Computed values

Task: estimate the r2SCAN result for BaTlO3 (space group Pm-3m).
Answer: Poisson's ratio νH in the Hill approximation 0.288, longitudinal wave velocity of the polycrystalline aggregate 4.748 km s⁻¹, transverse acoustic velocity vT in polycrystalline form 2.591 km s⁻¹ and Debye temperature from elastic wave velocities 342.7 K

Q: What does WC give for rambergite (MnS) (at 4.5 GPa) (remark: not the ground state)?
A: The density of states within about 0.2 eV of the Fermi energy is 0.874 states/eV per atom, the average band velocity magnitude at EF is 2.455 10⁵ m/s and the spin polarization around the Fermi energy is -36.48 %.

Task: estimate the r2SCAN result for Y₂CuGe₆ (space group Amm2) (+2% [010] uniaxial strain, lateral dimensions fixed).
Answer: mean nearest-neighbour distance 2.558 Å, shortest Ge–neighbor distance in the first coordination shell 2.320 Å and distance from Ge to its farthest first-shell neighbor 2.539 Å

Q: What does HSE06+D3 give for CdClI (space group P-1)?
A: The calculated electronic band gap is 3.54 eV.

Q: What does HSEsol give for an isolated sheet of SnInBiTe₄?
A: The calculated smallest direct gap is 1.019 eV.

In experiments on C10H8BCl2N2 (P-1) at ambient pressure, the volume is 11.18 Å³/atom (100 K, diffraction).
Q: What does HSE06+D3 give for C10H8BCl2N2 (space group P-1) (at 4 GPa)?
A: The volume is 9.3 Å³ per atom.

Q: What does PBEsol give for MnV5B8 (space group C2) (-1.5% biaxial strain in the (100) plane)?
A: The distance from B to its farthest first-shell neighbor is 1.745 Å and the εzz (z normal to the (100) plane) is 0.450 %.

Task: estimate the PBEsol result for La₂FeIr₄Ga₃ (space group P-4m2) (remark: not the ground state).
Answer: bulk modulus B 148 GPa

Measurements on InBO3 (R-3c) find a volume of 10.36 Å³/atom (296 K, diffraction).
Q: What does r2SCAN give for calcite-type InBO₃?
A: The volume is 10.5 Å³ per atom.

Task: estimate the r2SCAN result for Ag₂ZnSiSSe₃ (space group Cc).
Answer: formation enthalpy -0.48 eV/atom

Q: What does r2SCAN give for ZrTa₂Ti₃Ge₂Si (space group Amm2)?
A: The R at 589 nm is 60.41 %, the refractive index at a wavelength of 589 nm is 3.224, the refractive index at a wavelength of 193 nm is 2.192 and the extinction coefficient at 193 nm is 2.055.

As measured, unstrained V5Ge3 (P63/mcm) has a volume of 14.23 Å³/atom (diffraction).
Q: What does PBEsol give for V₅Ge₃ (space group P6₃/mcm) (-2% strain applied along the [1-100] axis)?
A: The volume is 13.6 Å³ per atom.

In the lab, unstrained AgCu (amorphous) shows a density of 9.75 g/cm³ (metallic glass).
Task: estimate the r2SCAN result for AgCu (space group P4/mmm) (-1% strain applied along the [100] axis).
Answer: unit cell dimension c 3.702 Å, mass density 9.879 g/cm³, mean nearest-neighbour distance 2.705 Å, shortest Cu–neighbor distance in the first coordination shell 2.705 Å, distance from Cu to its farthest first-shell neighbor 2.798 Å and avg. transverse strain εT 0.430 %

Q: What does AM05 give for CoNiAg₂ (space group P-6m2)?
A: The density of states within about 0.2 eV of the Fermi energy is 1.177 states/eV per atom, the spin polarization around the Fermi energy is -63.62 % and the largest local spin magnetic moment μ_spin is 1.822 Bohr magnetons.

In experiments on C2N2S3 (Pnma), the volume is 19.37 Å³/atom (diffraction).
Q: What does r2SCAN+D3(BJ) give for C₂N₂S₃ (space group Pnma)?
A: The volume is 18.8 Å³ per atom.

Q: What does HISS give for Li₃PSe₄ (space group Pmn2₁)?
A: The calculated smallest direct gap is 3.411 eV and the hole conductivity effective mass (directional harmonic mean) is 1.070 m_e.